Relaxed structures from a DFT study of W on Al's site in AlN (P63mc)

They can include metastable forms, forms that only their symmetry keeps from distorting, and reference structures, such as a clean host or a free molecule. Many lattices were held, and may come from another functional.

A supercell with the defect (35 Al, 36 N and 1 W atoms, charge +2, net moment 1 μB), relaxed in r2SCAN:
72
Lattice="9.3154 0 0 4.6577 8.0673 0 0 0 9.952" pbc="T T T"
Al 3.152 1.806 0.026
Al 6.145 1.808 0.027
Al 4.668 4.476 0.009
Al 7.716 4.53 0.027
Al 10.938 4.527 0.042
Al 6.221 7.123 0.026
Al 12.416 7.088 0.042
Al 9.317 7.17 0.015
N 3.095 1.793 1.906
N 6.203 1.792 1.905
N 9.295 1.804 1.871
N 4.658 4.481 1.9
N 7.76 4.488 1.905
N 10.867 4.482 1.918
N 6.205 7.179 1.906
N 9.314 7.171 1.906
N 12.42 7.171 1.918
Al 1.577 0.882 2.52
Al 4.649 0.889 2.507
Al 7.713 0.878 2.531
Al 3.112 3.589 2.511
Al 6.203 3.589 2.508
Al 9.306 3.637 2.531
Al 4.658 6.267 2.511
Al 7.765 6.285 2.507
Al 10.859 6.28 2.516
N 1.54 0.903 4.409
N 4.655 0.896 4.395
N 7.767 0.9 4.413
N 3.108 3.587 4.397
N 6.209 3.586 4.396
N 9.314 3.58 4.413
N 4.657 6.271 4.397
N 7.762 6.277 4.395
N 10.865 6.276 4.401
Al 3.113 1.801 4.977
Al 6.196 1.8 4.981
Al 9.311 1.795 5.001
Al 4.658 4.482 4.989
Al 7.749 4.49 4.981
Al 10.881 4.488 4.981
Al 6.207 7.16 4.977
Al 9.314 7.172 4.987
Al 12.422 7.157 4.981
N 3.112 1.798 6.875
N 6.203 1.795 6.883
N 4.66 4.48 6.889
N 7.757 4.487 6.883
N 10.876 4.485 6.883
N 6.209 7.162 6.875
N 9.316 7.17 6.885
N 12.422 7.162 6.883
N 9.309 1.796 6.953
Al 1.585 0.877 7.389
Al 7.727 0.874 7.392
Al 9.317 3.627 7.392
Al 4.654 0.891 7.458
Al 3.113 3.586 7.464
Al 6.208 3.587 7.462
Al 4.66 6.268 7.464
Al 7.765 6.28 7.458
Al 10.865 6.276 7.463
N 1.59 0.875 9.325
N 7.718 0.832 9.368
N 4.654 0.888 9.362
N 3.111 3.58 9.372
N 6.228 3.575 9.369
N 9.349 3.657 9.368
N 4.665 6.272 9.372
N 7.768 6.282 9.362
N 10.866 6.275 9.368
W 9.281 1.812 9.853

A supercell with the defect (95 Al, 96 N and 1 W atoms, charge +2, net moment 1 μB), relaxed in r2SCAN:
192
Lattice="12.4205 0 0 6.2102 10.7565 0 0 0 14.928" pbc="T T T"
Al 3.167 1.809 0.021
Al 6.207 1.791 0.007
Al 9.236 1.809 0.022
Al 4.676 4.485 0.008
Al 7.757 4.485 0.007
Al 10.814 4.542 0.022
Al 14.052 4.544 0.036
Al 6.216 7.153 0.008
Al 9.315 7.175 0.007
Al 12.423 7.182 0.011
Al 15.53 7.168 0.01
Al 7.78 9.798 0.021
Al 17.063 9.761 0.036
Al 10.874 9.857 0.008
Al 13.965 9.852 0.011
N 3.098 1.794 1.9
N 6.206 1.792 1.903
N 9.309 1.792 1.899
N 12.403 1.802 1.851
N 4.656 4.48 1.904
N 7.765 4.48 1.901
N 10.865 4.487 1.899
N 13.974 4.483 1.912
N 6.211 7.172 1.904
N 9.314 7.174 1.903
N 12.421 7.17 1.906
N 15.527 7.17 1.906
N 7.758 9.864 1.9
N 10.864 9.861 1.904
N 13.973 9.859 1.906
N 17.077 9.857 1.912
Al 1.583 0.879 2.512
Al 4.662 0.893 2.506
Al 7.748 0.89 2.508
Al 10.818 0.876 2.523
Al 3.114 3.589 2.514
Al 6.211 3.586 2.501
Al 9.308 3.59 2.51
Al 12.413 3.639 2.523
Al 4.66 6.273 2.503
Al 7.763 6.274 2.501
Al 10.866 6.291 2.508
Al 13.974 6.288 2.512
Al 6.211 8.954 2.514
Al 9.321 8.961 2.506
Al 12.418 8.965 2.502
Al 15.515 8.956 2.512
N 1.543 0.903 4.39
N 4.654 0.899 4.396
N 7.765 0.898 4.398
N 10.873 0.901 4.395
N 3.104 3.585 4.402
N 6.211 3.586 4.394
N 9.318 3.584 4.398
N 12.42 3.579 4.395
N 4.658 6.275 4.395
N 7.764 6.275 4.394
N 10.868 6.273 4.398
N 13.973 6.274 4.401
N 6.211 8.966 4.402
N 9.312 8.967 4.396
N 12.42 8.965 4.395
N 15.527 8.966 4.401
Al 3.105 1.794 4.997
Al 6.209 1.795 4.99
Al 9.311 1.795 5
Al 12.419 1.793 5.011
Al 4.661 4.483 4.99
Al 7.76 4.483 4.99
Al 10.864 4.484 5
Al 13.976 4.484 4.999
Al 6.211 7.167 4.99
Al 9.313 7.171 4.99
Al 12.42 7.174 4.992
Al 15.528 7.17 4.993
Al 7.762 9.859 4.997
Al 10.868 9.86 4.99
Al 13.97 9.859 4.992
Al 17.078 9.856 4.999
N 3.1 1.79 6.893
N 6.209 1.793 6.884
N 9.318 1.791 6.894
N 12.419 1.793 6.904
N 4.658 4.481 6.885
N 7.763 4.481 6.885
N 10.871 4.479 6.894
N 13.969 4.479 6.894
N 6.21 7.17 6.885
N 9.314 7.171 6.884
N 12.42 7.171 6.886
N 15.526 7.17 6.886
N 7.762 9.865 6.893
N 10.867 9.86 6.884
N 13.972 9.86 6.886
N 17.078 9.864 6.894
Al 1.553 0.896 7.489
Al 4.66 0.894 7.471
Al 7.759 0.894 7.473
Al 10.866 0.895 7.489
Al 3.108 3.587 7.473
Al 6.21 3.586 7.473
Al 9.312 3.587 7.475
Al 12.421 3.588 7.489
Al 4.659 6.274 7.473
Al 7.763 6.274 7.473
Al 10.868 6.279 7.473
Al 13.973 6.278 7.473
Al 6.21 8.96 7.473
Al 9.318 8.963 7.471
Al 12.42 8.964 7.473
Al 15.522 8.962 7.473
N 1.55 0.899 9.401
N 4.66 0.895 9.369
N 7.761 0.895 9.372
N 10.87 0.897 9.403
N 3.109 3.588 9.372
N 6.212 3.586 9.372
N 9.314 3.587 9.375
N 12.421 3.585 9.403
N 4.659 6.274 9.372
N 7.764 6.274 9.372
N 10.869 6.278 9.372
N 13.974 6.277 9.372
N 6.21 8.96 9.372
N 9.318 8.963 9.369
N 12.421 8.964 9.371
N 15.524 8.963 9.372
Al 3.119 1.799 9.946
Al 9.301 1.797 9.948
Al 10.857 4.492 9.948
Al 13.986 4.492 9.947
Al 7.765 9.845 9.946
Al 17.076 9.843 9.947
Al 6.21 1.794 9.952
Al 12.419 1.793 9.961
Al 4.663 4.484 9.955
Al 7.759 4.484 9.955
Al 6.211 7.165 9.955
Al 9.314 7.171 9.952
Al 12.421 7.174 9.954
Al 15.528 7.17 9.953
Al 10.87 9.859 9.953
Al 13.971 9.858 9.954
N 3.117 1.799 11.851
N 6.21 1.794 11.854
N 9.304 1.795 11.859
N 12.415 1.795 11.936
N 4.661 4.482 11.858
N 7.763 4.481 11.859
N 10.859 4.49 11.859
N 13.985 4.489 11.857
N 6.211 7.167 11.858
N 9.314 7.17 11.854
N 12.422 7.171 11.857
N 15.529 7.168 11.855
N 7.762 9.846 11.851
N 17.077 9.845 11.857
N 10.868 9.86 11.855
N 13.974 9.858 11.857
Al 1.592 0.874 12.359
Al 4.668 0.893 12.434
Al 7.749 0.89 12.434
Al 10.828 0.87 12.356
Al 3.118 3.591 12.436
Al 6.212 3.585 12.439
Al 9.308 3.59 12.433
Al 12.423 3.633 12.356
Al 4.66 6.273 12.441
Al 7.764 6.273 12.439
Al 10.867 6.29 12.434
Al 13.978 6.288 12.437
Al 6.213 8.95 12.436
Al 9.324 8.957 12.434
Al 12.42 8.964 12.44
Al 15.516 8.953 12.437
N 10.818 0.828 14.338
N 1.595 0.873 14.299
N 4.663 0.891 14.337
N 7.752 0.887 14.337
N 3.111 3.584 14.344
N 6.217 3.581 14.342
N 9.33 3.578 14.342
N 12.455 3.664 14.338
N 4.66 6.274 14.345
N 7.771 6.272 14.342
N 10.871 6.289 14.337
N 13.977 6.289 14.341
N 6.216 8.96 14.344
N 9.323 8.963 14.337
N 12.42 8.965 14.342
N 15.515 8.954 14.341
W 12.384 1.814 14.808

A supercell with the defect (35 Al, 36 N and 1 W atoms, charge +2, net moment 1 μB), relaxed in HSE06 with r2SCAN's correction to the forces for the k-mesh:
72
Lattice="9.3133 0 0 4.6567 8.0656 0 0 0 9.9491" pbc="T T T"
Al 3.151 1.806 0.026
Al 6.143 1.809 0.026
Al 4.667 4.475 0.008
Al 7.714 4.53 0.027
Al 10.936 4.526 0.04
Al 6.22 7.122 0.027
Al 12.414 7.087 0.04
Al 9.316 7.168 0.014
N 3.094 1.79 1.905
N 6.201 1.789 1.903
N 9.296 1.799 1.863
N 4.656 4.478 1.899
N 7.757 4.484 1.904
N 10.863 4.478 1.916
N 6.202 7.174 1.906
N 9.311 7.167 1.905
N 12.416 7.167 1.916
Al 1.58 0.88 2.518
Al 4.65 0.888 2.506
Al 7.713 0.877 2.528
Al 3.112 3.588 2.509
Al 6.202 3.588 2.506
Al 9.306 3.636 2.528
Al 4.658 6.264 2.509
Al 7.764 6.283 2.506
Al 10.857 6.278 2.514
N 1.544 0.905 4.406
N 4.658 0.897 4.393
N 7.769 0.902 4.41
N 3.111 3.588 4.395
N 6.211 3.587 4.394
N 9.315 3.581 4.41
N 4.66 6.272 4.395
N 7.764 6.277 4.393
N 10.866 6.277 4.398
Al 3.113 1.8 4.975
Al 6.196 1.8 4.978
Al 9.311 1.794 4.996
Al 4.658 4.48 4.986
Al 7.749 4.489 4.978
Al 10.88 4.487 4.978
Al 6.207 7.158 4.975
Al 9.313 7.17 4.985
Al 12.42 7.155 4.978
N 3.109 1.795 6.873
N 6.2 1.792 6.88
N 9.306 1.793 6.949
N 4.657 4.477 6.886
N 7.754 4.483 6.88
N 10.872 4.481 6.88
N 6.206 7.159 6.873
N 9.313 7.166 6.883
N 12.417 7.158 6.88
Al 1.585 0.877 7.389
Al 7.726 0.874 7.384
Al 9.315 3.626 7.384
Al 4.653 0.891 7.455
Al 3.112 3.585 7.461
Al 6.207 3.586 7.458
Al 4.66 6.266 7.461
Al 7.764 6.278 7.455
Al 10.863 6.274 7.46
N 1.586 0.88 9.328
N 7.724 0.838 9.365
N 4.655 0.89 9.359
N 3.113 3.581 9.368
N 6.23 3.576 9.365
N 9.348 3.652 9.365
N 4.667 6.273 9.369
N 7.769 6.283 9.359
N 10.867 6.276 9.364
W 9.278 1.814 9.85

A supercell with the defect (35 Al, 36 N and 1 W atoms, charge +2, net moment 1 μB), relaxed in PBEsol with r2SCAN's correction to the forces for the k-mesh:
72
Lattice="9.3391 0 0 4.6695 8.0879 0 0 0 9.9644" pbc="T T T"
Al 3.16 1.813 0.029
Al 6.16 1.816 0.027
Al 4.681 4.488 0.006
Al 7.738 4.541 0.025
Al 10.966 4.537 0.041
Al 6.238 7.143 0.027
Al 12.449 7.105 0.041
Al 9.341 7.188 0.014
N 3.102 1.795 1.912
N 6.218 1.794 1.909
N 9.321 1.802 1.854
N 4.668 4.49 1.902
N 7.778 4.496 1.907
N 10.893 4.489 1.922
N 6.219 7.193 1.91
N 9.336 7.187 1.909
N 12.45 7.186 1.921
Al 1.58 0.883 2.518
Al 4.662 0.89 2.51
Al 7.737 0.881 2.53
Al 3.121 3.598 2.513
Al 6.22 3.598 2.509
Al 9.33 3.64 2.528
Al 4.671 6.282 2.512
Al 7.786 6.3 2.509
Al 10.887 6.295 2.517
N 1.548 0.908 4.414
N 4.671 0.9 4.401
N 7.792 0.905 4.419
N 3.12 3.599 4.404
N 6.228 3.598 4.402
N 9.342 3.589 4.418
N 4.673 6.289 4.404
N 7.786 6.295 4.401
N 10.897 6.294 4.407
Al 3.122 1.805 4.982
Al 6.214 1.805 4.984
Al 9.338 1.799 5.008
Al 4.671 4.493 4.994
Al 7.771 4.501 4.984
Al 10.91 4.499 4.984
Al 6.224 7.179 4.982
Al 9.339 7.19 4.992
Al 12.455 7.175 4.984
N 3.118 1.8 6.885
N 6.216 1.798 6.891
N 4.67 4.489 6.898
N 7.774 4.496 6.891
N 10.903 4.494 6.89
N 6.223 7.178 6.885
N 9.338 7.186 6.894
N 12.452 7.177 6.891
N 9.332 1.798 6.968
Al 1.591 0.879 7.402
Al 7.746 0.876 7.397
Al 9.34 3.637 7.398
Al 4.666 0.893 7.466
Al 3.121 3.595 7.472
Al 6.224 3.596 7.469
Al 4.673 6.283 7.472
Al 7.785 6.296 7.466
Al 10.893 6.291 7.47
N 1.597 0.884 9.345
N 7.736 0.838 9.378
N 4.668 0.893 9.373
N 3.123 3.592 9.383
N 6.247 3.587 9.379
N 9.375 3.668 9.375
N 4.681 6.292 9.383
N 7.791 6.301 9.372
N 10.896 6.294 9.379
W 9.299 1.816 9.847
